{"formula": "Cd3HgTe4", "sg": "Cm", "xc": "PBEsol", "unit-cell edge length a [Å]": 17.04, "b lattice parameter [Å]": 4.606, "lattice parameter c [Å]": 7.948, "density [g/cc]": 6.309, "average nearest-neighbor distance ⟨dNN⟩ [Å]": 2.816, "cell angle beta (conventional cell) [deg]": 117.8}
{"formula": "NaYS2", "sg": "R-3m", "case": "(11-20) surface, 5.9 Å film", "xc": "PBEsol", "computed band gap [eV]": 1.63, "measured": "NaYS2 (R-3m): band gap 4.01 eV (doped, band edge in photoluminescence excitation)"}
{"formula": "Al6P3As2Sb", "sg": "C2", "xc": "PBE", "mh* (harmonic average over directions) [mₑ]": 0.285}
{"formula": "Li4AgCuBi2", "sg": "R3m", "case": "point defect Li_Ag×, 32-atom host supercell", "xc": "PBE", "average nearest-neighbor outward relaxation at the defect site [Å]": 0.013, "maximum displacement of a host atom from its unrelaxed position [Å]": 0.125}
{"formula": "Ge2Si", "sg": "C2/m", "case": "point defect v_Ge× (next to 2 Ge and 2 Si), biaxial ε∥ = +0.5% in (001) ({311} in cubic indices), 36 atoms/cell", "xc": "PBEsol", "average nearest-neighbor outward relaxation at the defect site [Å]": -0.247, "maximum displacement of a host atom from its unrelaxed position [Å]": 0.462}
{"formula": "W2MoS6", "sg": "Cm", "case": "neutral W vacancy (site 1 of 2), 27-atom cell", "xc": "PBE+D3(BJ)", "remark": "doubtful: the moment doesn't fit the electron count, so bands are partly filled on this k-mesh", "total spin magnetic moment of the cell [μB]": 0.641, "largest local spin magnetic moment μ_spin [μB]": 0.119}
{"formula": "ZnCl2", "sg": "Pna21", "xc": "HSE06@PBE", "computed band gap [eV]": 5.61}
{"formula": "Cd6SeSTe4", "sg": "Cm", "xc": "LDA", "remark": "doubtful: it includes the strain energy of another functional's geometry", "ΔEf [eV/atom]": -0.40}